{"formula": "Cd₃SeTe₂", "sg": "I4̄m2, tetragonal", "case": "uniaxial strain ε = -1.2% along [100]", "xc": "PBE", "volume [Å³ per atom]": 34.2}
{"formula": "ordered Sn₀.₅Ge₁.₅Pb", "sg": "I4̄m2, tetragonal", "xc": "WC", "volume [Å³ per atom]": 31.3}
{"formula": "In₃SrKP₄", "sg": "P4̄3m, cubic", "xc": "PBE", "volume [Å³ per atom]": 30.6}
{"formula": "TiMoN", "sg": "I-4m2", "xc": "PBEsol", "volume [Å³ per atom]": 11.7}
{"formula": "Ti₃CN₂", "sg": "C2/c, monoclinic", "xc": "PBEsol", "volume [Å³ per atom]": 9.5}
{"formula": "Zr₂SrBaO₆", "sg": "Pmm2, orthorhombic", "xc": "PET-MAD-S 1.6+D3(BJ) (machine-learned potential)", "volume [Å³ per atom]": 14.4}
{"formula": "Zn₃CdS₂Se₂", "sg": "Cmm2, orthorhombic", "xc": "PBEsol", "volume [Å³ per atom]": 22.1}
{"formula": "HfZrTiN3", "sg": "P3m1", "xc": "PET-MAD-S 1.6 (machine-learned potential)", "volume [Å³ per atom]": 11.1}
{"formula": "TaAs (tantalum arsenide)", "sg": "P6̄m2, hexagonal", "xc": "PET-MAD-S 1.6 (machine-learned potential)", "volume [Å³ per atom]": 17.3}
{"formula": "GaCuI₄", "sg": "P2/m, monoclinic", "xc": "PET-OMAD-S+D3(BJ) (machine-learned potential)", "volume [Å³ per atom]": 27.6, "lab value": "GaCuI4 (I-4): volume = 35.91 Å³/atom (diffraction)"}
{"formula": "LaMn3B4O12", "sg": "R32", "xc": "PBE+U", "volume [Å³ per atom]": 10.8}
{"formula": "SbRuO3", "sg": "R3c", "xc": "SevenNet-l3i5 (machine-learned potential)", "volume [Å³ per atom]": 12.8}
{"formula": "MoSeTe", "sg": "P6̄m2, hexagonal", "case": "+1.5% (0001) biaxial strain", "xc": "rev-vdW-DF2", "volume [Å³ per atom]": 23.5}
{"formula": "B-niobium pentoxide", "sg": "C2/c, monoclinic", "xc": "optB88-vdW", "volume [Å³ per atom]": 12.3, "lab value": "volume = 11.91 Å³/atom (diffraction)"}
{"formula": "ordered AlAs₀.₂₅Sb₀.₇₅", "sg": "P3m1, trigonal", "xc": "PET-MAD-S 1.6 (machine-learned potential)", "volume [Å³ per atom]": 27.9}
{"formula": "TaGe₂ (tantalum digermanide)", "sg": "I4/mmm, tetragonal", "case": "uniaxial strain ε = +3% along [100]", "xc": "rev-vdW-DF2", "volume [Å³ per atom]": 16.9, "lab value": "unstrained TaGe2 (P6222): volume = 15.79 Å³/atom (diffraction)"}